Computed values

| Formula | Symmetry | Case | Method | Result | expt. |
|---|---|---|---|---|---|
| ordered ZrGe0.75Sn0.25 | P3m1 | - | PET-MAD-S 1.6 (machine-learned potential) | single-crystal elastic constant C44 45.98 GPa | - |
| Ga2AlN3 | I-4m2 | - | PET-OMAD-S+D3(BJ) (machine-learned potential) | single-crystal elastic constant C44 147.8 GPa; Voigt-Reuss-Hill Poisson ratio ν_VRH 0.272; theoretical Vickers hardness (Hv, empirical model) 15.69 GPa; longitudinal wave speed cL in a polycrystal 7.910 km/s; polycrystalline transverse sound velocity 4.428 km/s; elastic Debye temperature θD 662.1 K | - |
| Ga3PAs2 | I-4m2 | at the lattice parameters of In3PAs2 | GFN1-xTB (tight binding) | single-crystal elastic constant C44 26.24 GPa; Voigt-Reuss-Hill Poisson ratio ν_VRH 0.153; longitudinal wave speed cL in a polycrystal 3.876 km/s; polycrystalline transverse sound velocity 2.480 km/s; elastic Debye temperature θD 268.6 K | - |
| ordered W0.5Mo0.5O3 | P4/mmm | - | MACE-MPA-0 (machine-learned potential) | single-crystal elastic constant C44 63.18 GPa | - |
| CrTiPb2O6 | P4/mmm | - | SevenNet-l3i5 (machine-learned potential) | single-crystal elastic constant C44 80.92 GPa | - |
| VNb | Pm-3m | - | DFT-LDA | single-crystal elastic constant C44 0.60 GPa; Voigt-Reuss-Hill Poisson ratio ν_VRH 0.466; longitudinal wave speed cL in a polycrystal 5.221 km/s; polycrystalline transverse sound velocity 1.321 km/s; elastic Debye temperature θD 181.9 K | Nb0.5V0.5 (alloy, Im-3m): Debye temperature = 305 K (calorimetric); VNb (alloy, Im-3m): Poisson's ratio = 0.381 (Hill average of constants from in-situ neutron diffraction) |
| rock-salt HfN | Fm-3m | - | GGA-PBEsol | single-crystal elastic constant C44 120.5 GPa; Voigt-Reuss-Hill Poisson ratio ν_VRH 0.260; longitudinal wave speed cL in a polycrystal 6.075 km/s; polycrystalline transverse sound velocity 3.458 km/s; elastic Debye temperature θD 507.8 K | C44 = 150 GPa (295 K, neutron scattering), Poisson's ratio = 0.25 (cubic), Debye temperature = 421 K (calorimetric) |
| Ru2Ni | P-3m1 | - | PET-OMat-S (machine-learned potential) | single-crystal elastic constant C44 109.3 GPa; Voigt-Reuss-Hill Poisson ratio ν_VRH 0.280; longitudinal wave speed cL in a polycrystal 6.126 km/s; polycrystalline transverse sound velocity 3.386 km/s; elastic Debye temperature θD 477.7 K | - |
| CoMnLa2Si2 | P-4m2 | - | SevenNet-0 (machine-learned potential) | single-crystal elastic constant C44 20.06 GPa | - |
| Sc3GaN4 | R-3m | - | PET-OMat-S (machine-learned potential) | single-crystal elastic constant C44 80.56 GPa | - |
| CoRuSi4 | R-3m | - | PET-OMat-S (machine-learned potential) | single-crystal elastic constant C44 67.82 GPa; Voigt-Reuss-Hill Poisson ratio ν_VRH 0.371; longitudinal wave speed cL in a polycrystal 6.378 km/s; polycrystalline transverse sound velocity 2.886 km/s; elastic Debye temperature θD 401.5 K | - |
| AgSc2GeN4 | P-6m2 | - | PET-MAD-S 1.6 (machine-learned potential) | single-crystal elastic constant C44 69.57 GPa; Voigt-Reuss-Hill Poisson ratio ν_VRH 0.382 | - |